compound; symmetry; case; theory; result; expt.
SiSn; Cm; +3% biaxial strain in the (001) plane, other dimensions held; revTPSS; average in-plane stress (tensile positive) 3.753 GPa; -
B2 CoAl; -; in the CoFe lattice; LDA (VWN); "electronic DOS in a window of about ±0.2 eV centered on the Fermi energy 0.471 states/eV per atom; mean Fermi velocity ⟨v_F⟩ 3.226 10⁵ m/s; maximum site-projected spin moment 0.000 μ_B"; -
InAl₂As₂Sb; #44; uniaxial strain ε = -1% along [001]; DFT-r2SCAN; "hole effective mass m_h* harmonically averaged over directions 0.181 mₑ; E(ε) − E(0) 0.500 meV/atom; stress along the uniaxial loading direction (positive for tension) -0.590 GPa"; -
W3MoS8; P-6m2; -4.5% biaxial strain in the (0001) plane; PBE+D3(BJ); calculated E_g (direct) 1.927 eV; Mo0.25W0.75S2 (alloy, P63/mmc): band gap = 2.27 eV (1 layer, 300 K, scanning tunnelling spectroscopy)